First-principles data

| Compound | Symmetry | Case | Theory | Remark | Result | lab value |
|---|---|---|---|---|---|---|
| tetragonal Ga₃AgAs₂Te₂ | P4̄m2 | using the AgAl₃As₂Te₂ cell parameters | PBEsol | without LO-TO splitting | maximum zone-center phonon frequency (no LO-TO splitting) 250 1/cm | - |
| KNbO3 | R-3 | - | r2SCAN+D3(BJ) | - | lowest zone-center optical phonon frequency (negative if imaginary) 117.5 1/cm; average high-frequency dielectric constant 3.614; directionally averaged long-wavelength refractive index 1.901; n_e − n_o -0.321 | KNbO3 (Amm2): electronic permittivity = 4.69, refractive index = 2.33 (at 633 nm); KNbO3 (orthorhombic, Amm2): size of the birefringence = 0.1789 (single crystal, at 532 nm) |
| Sn3SiO8 | Immm | - | PET-OMAD-S (machine-learned potential) | - | lowest zone-center optical phonon frequency (negative if imaginary) 103.6 1/cm; lattice thermal conductivity at 300 K, averaged over x, y and z 16.91 W/m-K; isotropic average of the lattice thermal conductivity tensor at 300 K in the absence of isotopic disorder 17.44 W/m-K | - |
| Y4HfZr3Sb4 | C2/m | - | r2SCAN | - | ΔH_f -0.93 eV per atom | - |
| tetragonal MgCaBa | I4mm | - | PBEsol | - | lowest zone-center optical phonon frequency (negative if imaginary) 91.29 1/cm | - |
| Cd2HgSe2Te | P3m1 | - | r2SCAN | - | lowest zone-center optical phonon frequency (negative if imaginary) 20.93 1/cm; lattice thermal conductivity at 300 K, averaged over x, y and z 1.378 W/m-K; κ_lat ⊥ c at 300 K 1.486 W/m-K; lattice thermal conductivity κ_L along c at 300 K 1.164 W/m-K; isotropic average of the lattice thermal conductivity tensor at 300 K in the absence of isotopic disorder 1.386 W/m-K | - |
| monoclinic AlBeSiP₃ | Cc | - | r2SCAN | - | orientationally averaged effective hole mass (harmonic average) 0.448 m0; highest phonon frequency at q = 0 for the cell used in the calculation 568.2 1/cm | - |
| Ga3B3As4Sb2 | P3m1 | - | TM | - | volume per atom 19.4 Å^3/atom | - |
| monoclinic ZnCdMg₂O₄ | Cm | - | HISS | - | calculated band-gap energy 3.83 eV | - |
| rhombohedral InK₂CsCl₆ | R3 | biaxially strained by -1% in the (0001) plane | PBEsol | - | volume per atom 33.6 Å^3/atom | - |
| orthorhombic ordered Mg₀.₇₅Zn₀.₂₅O | Cmmm | biaxially strained by +2% in the (001) plane | rigid-ion Morse (force field) | - | volume per atom 9.7 Å^3/atom | - |
| tetragonal In₃Er₂La | P4/mmm | - | PET-OMat-S (machine-learned potential) | - | ΔH_f -0.48 eV per atom | - |
| tetragonal WBaO₄ | - | - | PBEsol | - | lowest zone-center optical phonon frequency (negative if imaginary) 58.69 1/cm; average high-frequency dielectric constant 3.548; directionally averaged long-wavelength refractive index 1.884; n_e − n_o 0.003 | refractive index = 1.84 |
| trigonal NbTiCN | P3̄m1 | - | PBEsol | - | ΔH_f -0.95 eV per atom | - |
| orthorhombic LiKO | Cmce | - | r2SCAN+D3(BJ) | - | volume per atom 14.0 Å^3/atom | - |
| triclinic Zn₂Si₂P₂SbAs | P1 | - | PBEsol+D3(BJ) | - | electron effective mass m* 0.20 m0 | - |
| cubic SbRh₃ | Pm3̄m | biaxially strained by +2.4% in the (001) plane | SCAN | - | mean density of states in a window of roughly ±0.2 eV centred on E_F 0.494 states/eV per atom; average Fermi velocity 3.497 10⁵ m/s; strain energy 20.23 meV/atom; direction-averaged in-plane stress σ_ip (positive for tension) 7.783 GPa | - |
| NaLuPo2 | R-3m | +1.6% uniaxial strain along [11-20] | r2SCAN | - | volume per atom 33.3 Å^3/atom | - |
| monoclinic PdSiS₃ | C2/m | uniaxially strained by -1.5% along [010] | r2SCAN+rVV10 | - | maximum distance from Si to its first-shell neighbors 2.146 angstrom; mean transverse normal strain 0.461 % | - |
| hexagonal GaNiW | P6̄2m | - | MS-B86bl | doubtful: it includes the strain energy of another functional's geometry | ΔH_f 0.07 eV per atom | - |
| trigonal Ga₂CuNiCo | P3m1 | - | PBEsol | - | mean density of states in a window of roughly ±0.2 eV centred on E_F 0.616 states/eV per atom; G_Hill 55.30 GPa; VRH-averaged elastic modulus E 148.2 GPa; elastic modulus C11 244.3 GPa; elastic modulus C12 133.3 GPa; elastic modulus C13 82.97 GPa | - |
| orthorhombic Al₂AsBi | C222 | - | PET-OMat-S (machine-learned potential) | - | ΔH_f -0.15 eV per atom | - |
| hexagonal BaLiAs | P6₃/mmc | - | r2SCAN | doubtful | electron effective mass m* 0.27 m0 | - |
| tetragonal ZnCaO₂ | P4̄m2 | - | PBEsol0+SOC | - | calculated band-gap energy 3.32 eV | - |